Calculated properties

PtZn₂In in I4̄m2 was studied in HSE, where its calculated band gap Eg equals 0.0 eV.
Within DD-r2SCANH+SOC, MgZnSi₂P₄ in I4̄ (cell parameters taken from CdZnSi₂P₄) is found to have a calculated band gap Eg of 2.2 eV.
Co₃NiCu₈ in P3̄m1 was studied in HSEsol, where its calculated band gap Eg equals 0.0 eV.
KIrSe₂ in R3̄m was studied in BLYP, where its calculated band gap Eg equals 0.9 eV.
Within HSE, BaIn₂ in P6/mmm is found to have a calculated band gap Eg of 0.0 eV.
AgCu₂PS₄ in I4̄2m was studied in GW (G0W0 from PBE), where its calculated band gap Eg equals 2.1 eV.
alpha-cristobalite GeO₂ (uniaxial [100] strain of +2.25%, laterally clamped) was studied in HISS, where its calculated band gap Eg equals 6.8 eV. In experiments on unstrained GeO2 (rutile, P42/mnm), the band gap is 4.68 eV.
Within N12-SX, MgHg₃Te₄ in P4̄m2 is found to have a calculated band gap Eg of 0.6 eV.
Within HISS, La₆CuAuGa₄ in I4/mmm is found to have a calculated band gap Eg of 0.0 eV.
Ga2Al2P3Sb in C2 (at 3 GPa) was studied in GGA-PBEsol, where its calculated band gap Eg equals 0.9 eV.
ScNiGe in Pnma was studied in r²SCAN, where its calculated band gap Eg equals 0.0 eV.
WMoRu₂ in Cmmm was studied in HSE12, where its calculated band gap Eg equals 0.0 eV.
Within HSEsol+SOC, Hf2ZrRh in P4/mmm (+0.8% uniaxial strain along [110]) is found to have a calculated band gap Eg of 0.0 eV.
Within WC, CdZnGa6 in P4/mmm is found to have a calculated band gap Eg of 0.0 eV.
Within HSE, CoPS in Pmn21 (+1% uniaxial strain along [100]) is found to have a calculated band gap Eg of 1.2 eV. When unstrained CoPS (pyrite-type derivative, tetragonal) is measured, the band gap is 0.4 eV (298 K).
Ga3Al2PAs4 in R3m was studied in rMGGAC (remark: doubtful: the run may have ended in a false, metastable or unconverged electronic or spin state), where its calculated band gap Eg equals 2.1 eV.
Within DFT-LDA, WTaSi₂ in P6̄m2 (cell parameters taken from WMoSi₂) is found to have a calculated band gap Eg of 0.0 eV.
Within DD-r2SCANH+SOC, Zn₂TiSnO₆ in R3 (cell parameters taken from Zn₂HfSnO₆) is found to have a calculated band gap Eg of 4.9 eV.
Within HISS, Hg4ZnS5 in R3m is found to have a calculated band gap Eg of 1.1 eV.
Within HSE, rocksalt BaO in Fm3̄m is found to have a calculated band gap Eg of 3.3 eV. In experiments on it, the band gap is 4.2 eV (single crystal).
Within HISS, SrAg₂PbGe in Imm2 is found to have a calculated band gap Eg of 0.0 eV.
Within r²SCAN, Y₃C in R3̄c (cell parameters taken from Y₃O) is found to have a calculated band gap Eg of 0.0 eV.
Within HSE, MgGeZn₂SO₃ in Pmm2 is found to have a calculated band gap Eg of 3.3 eV.
Y2S2Te in P-3m1 was studied in HSE, where its calculated band gap Eg equals 2.4 eV.
Mg5SSeTe3 in R3m (-0.8% uniaxial strain along [0001]) was studied in HSE, where its calculated band gap Eg equals 2.6 eV.
CaTaVO₆ in Cm was studied in PBEsol+U, where its calculated band gap Eg equals 2.6 eV.
Within DFT-LDA, Zn₅S₃Te₂ in C2 is found to have a calculated band gap Eg of 1.2 eV.
TiV₂Au in F4̄3m (cell parameters taken from TiV₂Ir) was studied in HSE, where its calculated band gap Eg equals 0.0 eV.
Within HSE, Bi2O2Se in I4/mmm is found to have a calculated band gap Eg of 1.2 eV.
delafossite CuGaO₂ in R3̄m ((101̄0) in-plane biaxial strain of -0.5%) was studied in evGW0@PBEsol, where its calculated band gap Eg equals 2.4 eV. As measured, unstrained CuGaO2 (R-3m) has a band gap of 2.55 eV (powder, optical absorption).
GeIn₄STe₆ in P3̄m1 (cell parameters taken from GeAs₄STe₆) was studied in r²SCAN, where its calculated band gap Eg equals 0.0 eV.
Within PBEsol+DMFT, LiBa4CuC2O10 in I-42m (-0.75% uniaxial strain along [100]) is found to have a calculated band gap Eg of 1.9 eV.